Computed values

## HfZrN2 in P-6m2
PBE results
atomic volume: 12.0 Å³/atom

## monoclinic In6Ga2Se5S3 in Pm
LDA results
atomic volume: 26.4 Å³/atom

## trigonal Ga2NP in P3m1
PET-OMat-S (machine-learned potential) results
atomic volume: 16.1 Å³/atom

## hexagonal Ti2Sn in P6_3/mmc
MACE-MPA-0 (machine-learned potential) results
atomic volume: 18.2 Å³/atom
observed: volume = 17.81 Å³/atom (diffraction)

## hexagonal Mn2SeTe in P-6m2, -0.5% biaxial strain in the (11-20) plane
PBE results
atomic volume: 21.0 Å³/atom

## monoclinic AlTaO4 (aluminium tantalate) in C2/m
r2SCAN results
atomic volume: 11.8 Å³/atom
observed: volume = 11.73 Å³/atom (diffraction)

## hexagonal Pt2Au2CdGe in P-6m2
PBE results
atomic volume: 17.4 Å³/atom

## BiAlO3 in Pmm2, at 6 GPa
PBE results
atomic volume: 11.9 Å³/atom

## KVW2O8 in Imma
PBE+U results
atomic volume: 12.7 Å³/atom

## tetragonal In2WO6 in P4_2/mnm, +1% biaxial strain in the (001) plane
PBE results
atomic volume: 12.9 Å³/atom

## monoclinic PtNi3Ge2Si2 in Pm, -0.75% biaxial strain in the (001) plane
PBE results
atomic volume: 13.7 Å³/atom

## orthorhombic Zr5Nb in Pmm2
PET-OMAD-S (machine-learned potential) results
atomic volume: 21.4 Å³/atom

## monoclinic TiW3 in C2/m, +2% uniaxial strain along [010]
PBEsol results
atomic volume: 15.7 Å³/atom

## orthorhombic CdP in Pbca
PBE results
atomic volume: 22.0 Å³/atom

## trigonal PbCdI4 in P3m1, +2.4% biaxial strain in the (0001) plane
PBE+D3(BJ) results
atomic volume: 39.5 Å³/atom

## trigonal PtNbSe2Te2 in P3m1
rev-vdW-DF2 results
atomic volume: 24.7 Å³/atom

## Sn2GeSeTe2 in P-3m1
PET-MAD-S 1.6 (machine-learned potential) results
atomic volume: 28.8 Å³/atom

## rhombohedral CdZn4S4Se in R3m, +1.5% biaxial strain in the (0001) plane
PBEsol results
atomic volume: 21.3 Å³/atom

## rhombohedral Li3Ni3AgO8 in R-3m, +2% biaxial strain in the (0001) plane
PBEsol results
atomic volume: 9.5 Å³/atom

## tetragonal InGaAl2P4 in P-4m2
GFN1-xTB (tight binding) results
atomic volume: 22.7 Å³/atom

## trigonal Mg2ZnO3 in P-3m1, -1.2% uniaxial strain along [0001]
RPBE+D4 results
atomic volume: 9.6 Å³/atom

## hexagonal InGaS3 in P6_3/mmc
SevenNet-0 (machine-learned potential) results
atomic volume: 21.9 Å³/atom

## triclinic La2FeSiO6 in P-1
PBE results
remark: not the ground state
atomic volume: 11.6 Å³/atom

## trigonal Sr3Zr2NbO9 in P-3m1
r2SCAN results
atomic volume: 13.9 Å³/atom